Formula, Space group, Case, experiment, Method, Remark, Result
B4O3N2, C2/c, -, -, r2SCAN+rVV10, -, volume 9.1 Å³/atom
ordered In0.75Ga0.25S, R3m, -, -, r2SCAN+rVV10, -, shear modulus 18 GPa; Young's modulus 46 GPa
MnYAsO6, P312, temperature: 300, -, r²SCAN, -, share of the heat-carrying phonons' scattering that is by four-phonon collisions at 300 K by the Boltzmann equation in r2SCAN 3.2 %; free path beyond which half of the heat is carried at 300 K by the Boltzmann equation in r2SCAN 39.6 nm; ratio of the lattice thermal conductivity to the linear expansion at 300 K in r2SCAN 3.06 MW/m
W2BaLi2O8, C2/c, -, -, r²SCAN, -, energy of formation -2.59 eV/atom
VTi3N3, Cm, spin-orbit: if heavy, -, isotropic Eliashberg theory in r2SCAN, -, "superconducting temperature by isotropic Eliashberg theory in r2SCAN, with any correction for spin-orbit coupling 0.6 K"
Al5RuMo3B3, Cmcm, -, -, r²SCAN, -, energy of formation -0.55 eV/atom
Cr2MoC, Cmcm, -, -, r²SCAN, -, theoretical band gap 0.00 eV
GaNbSi, Fdd2, -, -, r²SCAN, -, net moment 0.00 μB/atom
SnTi3O8, C2/m, -, -, B3LYP, without LO-TO splitting, top optical phonon 782 cm-1
SrZn2Sb2, Pnma, temperature: 300, "SrZn2Sb2 (P-3m1): thermal conductivity = 1.94 W/(m K) (295 K, less the electrons' part)", r2SCAN+rVV10, -, lattice thermal conductivity in its best direction at 300 K by the Boltzmann equation in r2SCAN 1.66 W/(m K); mean lattice thermal conductivity with one isotope of each element at 300 K by the Boltzmann equation in r2SCAN 1.03 W/(m K); share of the heat-carrying phonons' scattering that is by four-phonon collisions at 300 K by the Boltzmann equation in r2SCAN 12.6 %; free path beyond which half of the heat is carried at 300 K by the Boltzmann equation in r2SCAN 6.6 nm; lattice thermal conductivity along a at 300 K by the Boltzmann equation in r2SCAN 0.66 W/(m K); lattice thermal conductivity along b at 300 K by the Boltzmann equation in r2SCAN 1.66 W/(m K)
tetragonal TiPbO3, P4mm, -, -, HSE06, -, "density-of-states mass of the holes in HSE06 0.94 mₑ; complexity factor of the holes in HSE06 2.2; hole mass in HSE06, in the lightest direction 0.46 mₑ; hole mass in HSE06, in the heaviest direction 1.03 mₑ; least vertical distance from the holes' band to the next, near its edge, in HSE06 2.43 eV; assured complexity factor of the holes in HSE06 2.2"
InFeBi2O6, R3, -, -, r2SCAN+U, -, net moment 0.00 μB/atom
Ti3MoC3, Cmcm, -, -, r²SCAN, -, energy of formation -0.76 eV/atom
IrMgBa2O6, Fm-3m, -, -, r²SCAN, -, bulk modulus 134 GPa
B2OS2, Cmc21, -, -, HSE06, -, net moment 0.00 μB/atom
SrCaScInTe4, P2/m, -, -, r²SCAN, -, net moment 0.00 μB/atom
HfTaNi, P4/mbm, "(112) surface, no spin", -, r²SCAN, -, work function 4.04 eV
AlBeBS4, I-4, -, -, r²SCAN, -, bulk modulus 79 GPa
CuHf, P4/nmm, -, -, "r2SCAN+D4, from the Fermi surface", -, mean plasma frequency 4.84 eV
RhHf4N2, I4/mmm, -, -, PBEsol, -, theoretical band gap 0.00 eV
MnZn3, P63/mmc, (10-10) surface, -, r²SCAN, -, work function 4.39 eV
MoOF4, I4, -, -, r²SCAN, -, net moment 0.00 μB/atom
V2Cu2O7, P-1, -, -, r2SCAN+U, -, energy of formation -1.78 eV/atom
Nb13LiO33, C2/m, -, -, DD-RSH-CAM with spin-orbit coupling, -, theoretical band gap 4.24 eV